Calculated properties

Q: What does r2SCAN give for Ga<sub>2</sub>Mo<sub>2</sub>C in P6<sub>3</sub>/mmc, hexagonal?
A: The formation energy is -0.2 eV/atom.

Task: estimate the r²SCAN+SOC result for Ga<sub>3</sub>PdSc<sub>4</sub> in P4/mmm, tetragonal (remark: doubtful: it includes the strain energy of another functional's geometry).
Answer: formation energy -0.7 eV/atom

Q: What does r²SCAN+D3(BJ)-ATM give for Zn<sub>2</sub>Pd<sub>3</sub>Ti in P4/mmm, tetragonal?
A: The formation energy is -0.6 eV/atom.

Task: estimate the r2SCAN result for BaSi (barium monosilicide) in Pnma, orthorhombic (remark: doubtful: it includes the strain energy of another functional's geometry).
Answer: formation energy -0.5 eV/atom
Experimentally, BaSi (Cmcm) has a formation enthalpy of -100.2 kJ/mol, or -0.5193 eV/atom (powder, Knudsen effusion vapour pressures).

Q: What does PET-MAD-S 1.6 (machine-learned potential) give for MoTa<sub>3</sub> in C2/m, monoclinic?
A: The formation energy is -0.1 eV/atom.

Task: estimate the SCAN+rVV10 result for Ir<sub>5</sub>MoV<sub>4</sub> in P4/mmm, tetragonal (remark: doubtful: it includes the strain energy of another functional's geometry).
Answer: formation energy -0.6 eV/atom

Q: What does BEEF-vdW give for Zn<sub>4</sub>Pt<sub>4</sub>La<sub>3</sub> in Immm, orthorhombic (remark: doubtful: it includes the strain energy of another functional's geometry)?
A: The formation energy is -0.9 eV/atom.

Q: What does r2SCAN give for TlMgO<sub>6</sub>I in P312, trigonal (remark: doubtful)?
A: The formation energy is -1.2 eV/atom.